DFT results

monoclinic LiNi4O8 (C2/m, #12); r2SCAN+U; volume per atom 10.2 Å³ per atom
tetragonal ScFe2Sn (I4/mmm, #139); r2SCAN; volume per atom 16.1 Å³ per atom
monoclinic Hg3Ga2S6 (C2, #5); r2SCAN; volume per atom 23.8 Å³ per atom
monoclinic VB2 (C2/m, #12); r2SCAN; volume per atom 7.9 Å³ per atom [expt.: VB2 (P6/mmm): volume 7.93 Å³/atom (295 K, diffraction)]
hexagonal B2S3 (P-6c2, #188); vdW-DF3-opt2; volume per atom 18.3 Å³ per atom [expt.: B2S3 (P21/c): volume 20.04 Å³/atom (diffraction)]
V14Cd3C7 (P-3m1); r2SCAN; volume per atom 12.0 Å³ per atom
orthorhombic Cs2Mg3S4 (Ibam, #72); r2SCAN+rVV10; volume per atom 27.5 Å³ per atom
orthorhombic SrDy3Si4 (Pmn21, #31); r2SCAN+rVV10; volume per atom 22.6 Å³ per atom
tetragonal Ba3Sc2Te2O12 (P42/mcm, #132); r2SCAN; volume per atom 14.1 Å³ per atom
trigonal Bi3Ga4S4 (P312, #149); rev-vdW-DF2; volume per atom 28.1 Å³ per atom
tetragonal NbGeSb (P4/nmm, #129); revTPSS; volume per atom 18.9 Å³ per atom
tetragonal ordered AlAs0.5P0.5 (I-42d, #122); r2SCAN+rVV10; volume per atom 21.5 Å³ per atom